{"formula": "Sc6Ru4FeCo", "sg": "P4/mmm, No. 123", "case": "+2% uniaxial strain along [100]", "xc": "PBEsol", "cell volume per atom [A^3/atom]": 15.7}
{"formula": "Pd2AuSn", "sg": "P4/mmm", "xc": "PBEsol", "cell volume per atom [A^3/atom]": 16.5}
{"formula": "Hf2WAl2Ga", "sg": "C2/m, No. 12", "xc": "PBEsol", "cell volume per atom [A^3/atom]": 17.0}
{"formula": "AgGaCl3Br", "sg": "P1, No. 1", "xc": "r²SCAN", "cell volume per atom [A^3/atom]": 29.8}
{"formula": "CO2", "sg": "P4_2/mnm, No. 136", "xc": "r2SCAN+D4", "cell volume per atom [A^3/atom]": 14.0, "experiment": "CO2 (Pa-3): volume 14.82 Å³/atom (150 K, diffraction)"}
{"formula": "SrNi2Sb2", "sg": "I4/mmm, No. 139", "xc": "BEEF-vdW", "cell volume per atom [A^3/atom]": 22.1}
{"formula": "Hf2Co2Ag", "sg": "P4/mbm, No. 127", "xc": "PET-OMat-S (machine-learned potential)", "cell volume per atom [A^3/atom]": 16.2}
{"formula": "WRh3", "sg": "Pm-3m, No. 221", "xc": "r²SCAN", "cell volume per atom [A^3/atom]": 14.1, "experiment": "WRh3 (P63/mmc): volume 14.00 Å³/atom (diffraction)"}
{"formula": "Rb2K2ZnBi2", "sg": "R-3m, No. 166", "xc": "optB88-vdW", "cell volume per atom [A^3/atom]": 45.6}
{"formula": "n-decane (C10H22)", "case": "at 0.5 GPa", "xc": "HSE06+D3", "cell volume per atom [A^3/atom]": 7.1, "experiment": "C10H22 (P-1) at ambient pressure: volume 7.93 Å³/atom (150 K, diffraction)"}
{"formula": "Hf2RePt", "sg": "P4/mmm", "xc": "HSE06", "cell volume per atom [A^3/atom]": 17.8}
{"formula": "cubic Cu3N", "xc": "PBEsol", "cell volume per atom [A^3/atom]": 13.4, "experiment": "volume 13.87 Å³/atom (diffraction)"}
{"formula": "Ta4CrMo", "sg": "Amm2, No. 38", "xc": "PBEsol", "cell volume per atom [A^3/atom]": 16.2}
{"formula": "KTlZn2As2", "sg": "P-3m1, No. 164", "xc": "r²SCAN", "cell volume per atom [A^3/atom]": 25.9}
{"formula": "Hf6RhPb2", "sg": "P-62m", "case": "+2% uniaxial strain along [0001]", "xc": "PET-OMAD-S (machine-learned potential)", "cell volume per atom [A^3/atom]": 21.2}
{"formula": "Co4LiGaGe2", "sg": "P4/mmm", "xc": "vdW-DF3-opt2", "cell volume per atom [A^3/atom]": 11.2}
{"formula": "Cr4AgHgSe8", "sg": "F-43m, No. 216", "case": "spins parallel", "xc": "WC", "cell volume per atom [A^3/atom]": 21.5}
{"formula": "Au5Al2", "sg": "I4/mmm, No. 139", "case": "at 2.5 GPa", "xc": "r2SCAN+SOC", "remark": "doubtful: it relaxed to a cell whose proportions differ from the given one's by over 8%", "cell volume per atom [A^3/atom]": 16.3}
{"formula": "C10Cl8", "sg": "P21/c", "xc": "PET-MAD-S 1.6+D3(BJ) (machine-learned potential)", "cell volume per atom [A^3/atom]": 18.3, "experiment": "volume 17.53 Å³/atom (100 K, diffraction)"}
{"formula": "PbHgS2", "sg": "R-3m, No. 166", "case": "at 1.5 GPa", "xc": "PET-OMat-S (machine-learned potential)", "cell volume per atom [A^3/atom]": 23.6}
{"formula": "Pd4Cd3Ag2", "sg": "Immm, No. 71", "xc": "PBEsol", "cell volume per atom [A^3/atom]": 16.4}
{"formula": "Nb6NiAu", "sg": "Pm-3, No. 200", "xc": "r2SCAN+rVV10", "cell volume per atom [A^3/atom]": 16.9}
{"formula": "Sc5InN6", "sg": "P4/mmm, No. 123", "xc": "r²SCAN", "cell volume per atom [A^3/atom]": 11.7}
{"formula": "MnFe3Ni12", "sg": "P4/mmm, No. 123", "case": "+1% uniaxial strain along [110]", "xc": "PBEsol", "cell volume per atom [A^3/atom]": 10.7}